DFT-r2SCAN gives Mn₅Ga₈ (R3m) a shear modulus of elasticity of 28 GPa and a Young's modulus of 74 GPa. AFQMC on cohesion (with the RPA's size correction) gives NaYZn₂F₈ (I422) an auxiliary-field QMC cohesive energy E_coh of 4.50 eV atom⁻¹ and a correlation fraction of the cohesive energy (E_coh^corr/E_coh) of 24 %. DFT-r2SCAN gives Li3SrPd (P21/m) a magnetic moment of 0.00 Bohr magnetons per atom. DFT-r2SCAN gives La₂In (P6̄m2) a heat of formation of -0.49 eV atom⁻¹. r2SCAN+rVV10 predicts that LiAlAs2O7 (C2) has a magnetic moment of 0.00 Bohr magnetons per atom. DFT-r2SCAN predicts that Ba₆N₃H₂Br (P3̄m1) has a magnetic moment of 0.00 Bohr magnetons per atom. DFT-r2SCAN predicts that chalcopyrite CuGaS2 (I-42d) has a ρ_calc of 4.40 g cm⁻³ and a formation energy with respect to competing phases of -68 meV atom⁻¹. In experiments on it, the density is 4.35 g/cm³ (chalcopyrite). rev-vdW-DF2 predicts that B4COCl6 (Pnma) has a mean atomic volume of 21.7 Å³/atom. In experiments on B4COCl6 (R3m), the volume is 22.69 Å³/atom (292 K, diffraction). DFT-r2SCAN predicts that SrNiSi₃ (I4mm) has a heat of formation of -0.45 eV atom⁻¹. DFT-r2SCAN predicts that LaNbGe₃ (P6₃/mmc) has a heat of formation of -0.67 eV atom⁻¹. DFT-r2SCAN gives Fe₃Co (110) (P4/mmm) a surface energy σ of 2.68 J/m^2. DFT-r2SCAN predicts that K₂HgSe₂ (I4/mmm) has a heat of formation of -1.01 eV atom⁻¹. DFT-PBEsol predicts that Fe3Co4Ga (P4/mmm) has a shear modulus of elasticity of 102 GPa and a Young's modulus of 264 GPa. PBEsol+DMFT at 600 K with a fixed double counting predicts that Mo2GaC MAX phase (P63/mmc) has a smaller of the magnetic-ion shares of the valence and conduction band edge states in DMFT, taken as 0 when no gap exists or a wide band sets it of 0.00 %. DFT-r2SCAN gives Zr₅Bi (001) (Cmmm) a surface energy σ of 1.42 J/m^2. DFT-r2SCAN predicts that HfZrC (101) (Imma) has a surface energy σ of 2.37 J/m^2. DFT-r2SCAN gives Ti₄ZnSi₇ (118) (I4̄m2) a surface energy σ of 1.72 J/m^2. DFT-r2SCAN predicts that Hf₂Ti₃Ga₄ (P2₁/c) (remark: the magnetic order is undecided) has a magnetic moment of 0.00 Bohr magnetons per atom. diffusion Monte Carlo on cohesion (with LDA's fixed nodes, against r2SCAN) predicts that α-Ca₃N₂ has a diffusion Monte Carlo correction to the cohesive energy of -0.27 eV atom⁻¹. the RPA on a reaction (on r2SCAN's orbitals, with some energies from r2SCAN) gives K2PtCl6-type K₂SiH₆ (reaction: emptying_H2) (remark: with the correction of another form of a product) an average E_des for full H₂ desorption at the RPA level of 0.63 eV per molecule. DFT-HSE06 predicts that BaZrN₂ (P4/nmm) has a calculated minimum direct band gap of 2.07 eV. Experiment gives it a smallest direct gap of 1.99 eV (298 K, diffuse reflectance). DFT-r2SCAN gives ZnGaAlO₄ (Imma) a shear modulus of elasticity of 98 GPa and a Young's modulus of 253 GPa. DFT-r2SCAN predicts that TaMnCo₄ (100) (F4̄3m) has a workfunction of 4.27 eV. G₀W₀@r2SCAN gives Ca₆N₃I₂F (P3̄m1) a calculated smallest vertical QP gap minus fundamental QP gap (G₀W₀ without e–h interaction) of 0.02 eV. DFT-r2SCAN gives Rb2GeTeO6 (R3) a mean atomic volume of 15.5 Å³/atom. DFT-r2SCAN gives CuGePSe (Pca2₁) a bulk elastic modulus of 77 GPa. r2SCAN+rVV10 gives SiSe (Fm-3m) a ρ_calc of 4.46 g cm⁻³, a formation energy with respect to competing phases of 500 meV atom⁻¹, a cohesive energy E_c of 3.64 eV atom⁻¹ and a density of states at the Fermi level of 0.05 per eV per atom. DFT-r2SCAN predicts that Hf₄C₃Sb (P6₃/mmc) has a heat of formation of -0.96 eV atom⁻¹. DFT-r2SCAN gives Fe₅Ga₂Si (100) (I4/mmm) a workfunction of 4.56 eV. DFT-PBEsol gives Hf₄CN₃ (R3̄m) a mean atomic volume of 11.6 Å³/atom. G₀W₀@r2SCAN, before the exciton gives YIn(AsO4)2 (I-4m2) a calculated G0W0 band gap without excitonic effects of 5.32 eV. DFT-HSE06 gives LaMoN₃ (C2/c) a magnetic moment of 0.00 Bohr magnetons per atom.